First-principles data

| Compound | Space group | System | Method | Remark | Result | expt. |
|---|---|---|---|---|---|---|
| strontium sulphate (SrSO4) | I4_1/amd, no. 141 | - | HSEsol | - | calculated min. direct gap 7.543 eV | - |
| rubidium tetrafluorozincate (Rb2ZnF4) | I4/mmm, no. 139 | at the lattice parameters of Rb2CdF4 | HSE12 | - | calculated min. direct gap 7.895 eV | - |
| CaY2TiO6 | R3 | on the lattice of CaIn2TiO6 | HSE12 | - | calculated min. direct gap 6.034 eV | - |
| monobromosilane (SiH3Br) | Cmc2_1, no. 36 | - | GW (G₀W₀@PBE) | - | calculated min. direct gap 7.669 eV | - |
| orthorhombic AgCNS | - | -3% (001) biaxial strain, out-of-plane dimension fixed | TM | doubtful: it relaxed to a cell whose proportions differ from the given one's by over 8% | calculated min. direct gap 2.490 eV | - |
| K2SrSnTe4 | I-42m | +0.75% uniaxial strain along [100] | HISS+SOC | - | calculated min. direct gap 1.908 eV | - |
| 21R-carborundum | - | - | DD-r²SCANH | - | calculated min. direct gap 4.322 eV | SiC (3C, F-43m): smallest direct gap = 6.0 eV (298 K) |
| Li2HfBr6 | P-31m, no. 162 | - | DD-r²SCANH | - | calculated min. direct gap 5.886 eV | - |
| LiO2Cl | Cmcm, no. 63 | at 1 GPa | evGW0@r²SCAN | - | calculated min. direct gap 7.698 eV | - |
| germanium (Ge) | - | at 2 GPa | vdW-DF-cx | doubtful: the gap is so narrow that the bands may be crossed or inverted | calculated min. direct gap 0.136 eV | - |
| CsRbTe | P4/nmm, no. 129 | (001) biaxial strain, ε = +3% | WC | - | calculated min. direct gap 1.898 eV | - |
| Ba4SrAu2S7O | Cm, no. 8 | (100) biaxial strain, ε = +1.5% | RS-DDH | - | calculated min. direct gap 1.411 eV | - |
| LaAlCO | R-3m, no. 166 | - | RS-DDH | - | calculated min. direct gap 0.898 eV | - |
| InAl3P3Bi | P3m1, no. 156 | at 1.5 GPa | HSE06 | - | calculated min. direct gap 0.351 eV | - |
| MgCd2Hg2Se5 | I-4m2 | - | SCAN0 | - | calculated min. direct gap 1.651 eV | - |
| spinel Ge2SiN4 | - | - | DD-RSH-CAM | - | calculated min. direct gap 3.668 eV | - |
| BaScSiF | P4/nmm, no. 129 | (100) biaxial strain, ε = +1.5% | HSE06 | - | calculated min. direct gap 1.397 eV; strain energy 3.038 meV per atom; half-trace of the in-plane stress tensor (compression negative) 1.260 GPa | - |
| HgZn3Se2Te2 | P3m1, no. 156 | - | HSE06 | - | calculated min. direct gap 0.542 eV | - |
| Li2MgZnH6 | R3, no. 146 | at 12 GPa | r²SCAN | - | calculated min. direct gap 3.905 eV | - |
| Zn2Y2Cu2As3P | Cm, no. 8 | (001) biaxial strain, ε = +2% | r²SCAN | doubtful: the gap is so narrow that the bands may be crossed or inverted | calculated min. direct gap 0.336 eV | - |
| r-BN | R3m | -1% uniaxial strain along [11-20] | LDA (VWN) | - | calculated min. direct gap 4.572 eV | BN (hexagonal (layered), P63/mmc): smallest direct gap = 6.42 eV (film, 300 K, photocurrent excitation spectroscopy) |
| InGa2P3 | Pmm2, no. 25 | - | WC | - | calculated min. direct gap 1.056 eV | - |
| Pb2Ca2IBr7 | Cm, no. 8 | - | DD-r²SCANH | - | calculated min. direct gap 5.090 eV | - |
| zinc-blende BP | F-43m | +3% shear strain between [110] and [001] | r²SCANh | - | calculated min. direct gap 3.830 eV; strain energy 6.630 meV per atom; τ 6.104 GPa | BP (F-43m): smallest direct gap = 4.25 eV (film, photo- and electroreflectance) |